Computed values

With HSE06@PBE, we obtain for NaNbO<sub>3</sub> in P4/mbm (pressurized to 8 GPa) a calculated smallest direct gap of 4.124 eV. As measured, NaNbO3 (Pbcm) at ambient pressure has a smallest direct gap of 4.45 eV (295 K, spectroscopic ellipsometry).
Calculations on BrKLaN in R3m ((11-20) biaxial strain, ε = -0.8%) with PET-OMat-S+D3(BJ) (machine-learned potential) yield an energy relative to the unstrained cell of 0.751 meV/atom and a mean in-plane stress, positive in tension of -0.609 GPa.
Calculations on Pt2GeSi in Pmc21 with PET-OMat-S (machine-learned potential) yield a lowest optical phonon at the zone centre (negative if imaginary) of -33.32 cm⁻¹.
Calculations on C<sub>2</sub>Ge<sub>2</sub>NbSi<sub>3</sub> in Amm2 (pressurized to 10 GPa) with PET-OMAD-S (machine-learned potential) (remark: doubtful: it relaxed to a cell whose proportions differ from the given one's by over 8%) yield a volume of 14.4 Å³/atom.
With PBE, we obtain for a 2D sheet of SbTe<sub>4</sub>V (uniaxially strained in-plane by +3%, normal to a shortest lattice vector, remaining dimensions unchanged) a net moment of 0.17 μB/atom.
With LDA, we obtain for ordered AlP<sub>0.5</sub>As<sub>0.5</sub> in P3m1 ((0001) biaxial strain, ε = -1%) an energy relative to the unstrained cell of 2.407 meV/atom and a mean in-plane stress, positive in tension of -1.851 GPa.
Calculations on S<sub>4</sub>SnW in Imma ((001) biaxial strain, ε = +1.5%) with PBE yield a lattice constant a of 6.877 Å, a lattice constant b of 7.894 Å, a lattice constant c of 10.74 Å, a density of 4.909 g/cm³, a mean distance to the nearest neighbour of 2.447 Å and a shortest distance from S to its first shell of neighbours of 2.375 Å.
With LDA, we obtain for GeO<sub>6</sub>Si<sub>2</sub> in C222 (pressurized to 6 GPa) a mean electron mass of 0.90 m_e.
With PBE+U, we obtain for FeO<sub>4</sub>Rh<sub>2</sub> in I4<sub>1</sub>/amd a net moment of 0.57 μB/atom.
With PBEsol, we obtain for LiCd in Fd-3m (on the lattice of LiAl) a bulk modulus of 76 GPa.
With GFN1-xTB (tight binding), we obtain for rutile TiO2 in P42/mnm (+3% biaxial strain in the (100) plane) a volume of 9.6 Å³/atom. Experiment gives unstrained TiO2 (P42/mnm) a volume of 10.39 Å³/atom (300 K, diffraction).
With AM05, we obtain for AlGaMgO<sub>4</sub> in Imma ((001) biaxial strain, ε = +1.5%) a calculated band gap of 3.77 eV.
Calculations on NiSbS in P213 (+2.4% biaxial strain in the (001) plane, other dimensions held) with PBE yield a density of states within about 0.4 eV of the Fermi level of 0.469 states/eV per atom.
Calculations on ordered AgGa<sub>1.75</sub>Al<sub>0.25</sub> in Amm2 with WC yield a density of states within about 0.4 eV of the Fermi level of 0.326 states/eV per atom.
With PBE+U, we obtain for Co<sub>2</sub>K<sub>2</sub>O<sub>4</sub>Rb in F222 a lattice constant a of 5.960 Å, a lattice constant b of 11.44 Å and a lattice constant c of 17.51 Å.
With PBE, we obtain for HfO<sub>5</sub>W in Cc a density of 8.245 g/cm³, a mean distance to the nearest neighbour of 1.867 Å, a lattice constant a of 13.13 Å, a lattice constant b of 4.943 Å, a lattice constant c of 5.686 Å and a β of the conventional cell of 105.1 °.